Q: What does PBE+D3(BJ) give for wurtzite CdS?
A: The Hill shear modulus is 15.58 GPa, the Hill Young's modulus EH is 42.87 GPa, the elastic stiffness c11 is 79.06 GPa, the elastic stiffness c12 is 49.23 GPa and the elastic stiffness c13 is 42.99 GPa.
When it is measured, the shear modulus is 15 GPa, the Young's modulus is 42 GPa (hexagonal, 293 K, polycrystal average from single-crystal data), the C11 is 81.6 GPa (hexagonal, single crystal), the C12 is 52.1 GPa (hexagonal (6mm), single crystal) and the C13 is 47.9 GPa (hexagonal, single crystal, 293 K, ultrasonic).

Q: What does GFN1-xTB (tight binding) give for α-Ti in #194 (pressure: 12 GPa)?
A: The wavenumber of the lowest-lying optical phonon at the Brillouin zone centre (negative if imaginary) is 157.8 1/cm.

Task: estimate the DFT-PBEsol result for layered LiCoO2 (pressure: 5 GPa) (remark: without LO-TO splitting).
Answer: maximum zone-center phonon frequency (no LO-TO splitting) 603 1/cm
In the lab, LiCoO2 (rhombohedral layered, R-3m) at ambient pressure shows a highest zone-centre phonon of 595 cm⁻¹ (Raman spectroscopy).

Task: estimate the DFT-PBEsol result for NaInSe2 in #166.
Answer: formation energy per atom -0.80 eV/atom